Crystal & Space group & System & Theory & Cell volume per atom [Å³/atom] & expt. \\
\hline
HfVAlC & P3m1 & P3m1 order with 50% unlike pairs & MACE-MPA-0 (machine-learned potential) & 14 & - \\
orthorhombic CoFe$_{2}$Pd & Cmmm, #65 & -1% biaxial strain parallel to (010) & PET-OMat-S (machine-learned potential) & 13 & - \\
SnSiO4 & Cmmm & - & r²SCAN & 10 & - \\
monoclinic ordered Cd$_{0.75}$Zn$_{0.25}$Se$_{0.5}$Te$_{0.5}$ & Cm, #8 & - & Stillinger-Weber (force field) & 29 & - \\
tetragonal Ga$_{2}$Th & I4$_{1}$/amd, #141 & -0.8% biaxial strain parallel to (001) & AM05 & 21 & unstrained Ga2Th (I41/amd): volume 21.95 Å³/atom (diffraction) \\
WC-type molybdenum monophosphide & - & - & WC & 14 & volume 14.35 Å³/atom (diffraction) \\
Pt7Si4 & Imm2 & - & GGA-PBEsol & 15 & - \\
spinel zinc indate & - & uniaxial strain ε = +2% along [110] & PET-OMAD-S (machine-learned potential) & 13 & - \\